Q: What does rVV10 give for Hf2 Se8 Sn1 Zr1 (P3m1)?
A: The calculated minimum direct band gap is 0.883 eV.

Task: estimate the LDA result for Br1 Cl1 H1 Na1 (Cm) (+1.5% equibiaxial strain in (100)).
Answer: calculated minimum direct band gap 4.233 eV

In the lab, Al0.5In0.5N (alloy, wurtzite, P63mc) shows an optical gap of 2.56 eV (film, sputtered on sapphire, degenerate n-type 10^20-10^21 cm-3, Burstein-Moss shifted).
Q: What does DD-RSH-CAM give for InAlN2 (R3m) (+0.8% biaxial strain in the (10-10) plane)?
A: The calculated minimum direct band gap is 1.970 eV.

Task: estimate the MN15-L result for Al1 As1 H1 Na1 (P63mc).
Answer: calculated minimum direct band gap 2.940 eV

Task: estimate the MGGAC result for K3NaO2 (P-4m2).
Answer: calculated minimum direct band gap 2.358 eV

Q: What does evGW0@r2SCAN give for Mg2 S1 Se1 (R-3m) (+0.5% equibiaxial strain in (0001))?
A: The calculated minimum direct band gap is 4.456 eV.

Measurements on In0.5Ga0.5N (alloy, wurtzite, P63mc) find a band gap of 1.75 eV (film, 295 K, optical absorption).
Q: What does HSE06 give for Ga1 In1 N2 (P-4m2) (at a pressure of 15 GPa)?
A: The calculated minimum direct band gap is 1.759 eV.

Measurements on SrSiN2 (P21/c) find an optical gap of 4.2 eV (roughly, at an unstated temperature).
Q: What does LDA give for SrSiN2 (I-42d)?
A: The calculated minimum direct band gap is 3.425 eV.

As measured, unstrained Cd3ZnO4 (alloy, Fm-3m) has an optical gap of 2.8 eV.
Q: What does HSE06 give for Cd3ZnO4 (Pm) (+5.4% shear strain between [001] and [010])?
A: The calculated minimum direct band gap is 1.058 eV.

As measured, BAs (F-43m) at ambient pressure has a smallest direct gap of 4.12 eV (298 K, ellipsometry).
Task: estimate the DD-RSH-CAM result for wurtzite BAs (P63mc) (at 12 GPa).
Answer: calculated minimum direct band gap 3.390 eV

Task: estimate the GW (G0W0@r2SCAN) result for Al4 As6 Ga1 In1 (P3m1).
Answer: calculated minimum direct band gap 1.562 eV

Task: estimate the HISS result for As3 Cu2 P1 Y2 Zn2 (Cm).
Answer: calculated minimum direct band gap 0.728 eV and reciprocal of the direction-averaged inverse hole effective mass 0.191 m_e

Task: estimate the DD-RSH-CAM result for CsRbTlInO4 (P2/m).
Answer: calculated minimum direct band gap 3.649 eV

Q: What does HSE06 give for LiCu2BiS4 (I-42m) (+1.5% biaxial strain in the (001) plane, other dimensions held) (remark: doubtful)?
A: The calculated minimum direct band gap is 0.257 eV.

Task: estimate the WC result for S2 Sn1 Zn1 (P3m1).
Answer: calculated minimum direct band gap 1.069 eV

Q: What does r2SCAN0 give for Be1 Mg1 Se4 Zn2 (R3m) (in the unit cell of MgBeZn2S4)?
A: The calculated minimum direct band gap is 4.632 eV.

In experiments on unstrained CdSe (zincblende, F-43m), the band gap is 1.7 eV (300 K).
Task: estimate the PBE0 result for zinc-blende cadmium(II) selenide (under uniaxial strain of +3% in the [110] direction, other dimensions fixed).
Answer: calculated minimum direct band gap 2.011 eV, E(ε) − E(0) 6.098 meV per atom and uniaxial stress (+ tensile, − compressive) 2.242 GPa

Q: What does r2SCAN give for lithium rubidium molybdate (I-4)?
A: The calculated minimum direct band gap is 5.097 eV.

Task: estimate the MS2 result for Al1 As3 Ga3 P1 (Pmm2) (-3% equibiaxial strain in (001)).
Answer: calculated minimum direct band gap 1.588 eV

Q: What does HISS give for K2 S2 Te1 (Cmc21) (in the unit cell of Rb2TeS2)?
A: The calculated minimum direct band gap is 2.347 eV.

Task: estimate the LMBJ result for Bi1 Cl1 I2 Mg3 (Pm).
Answer: calculated minimum direct band gap 1.699 eV

Experimentally, unstrained PbS (rocksalt, Fm-3m) has a smallest direct gap of 0.41 eV (300 K, direct).
Task: estimate the r2SCAN result for galena (PbS) (Fm-3m) (-1% biaxial strain in the (111) plane).
Answer: calculated minimum direct band gap 0.639 eV

Task: estimate the HSE06 result for Ge2 Si2 Sn1 (Cm).
Answer: calculated minimum direct band gap 1.030 eV

Task: estimate the HSE06 result for H1 Na3 Te1 (Pm-3m).
Answer: calculated minimum direct band gap 3.764 eV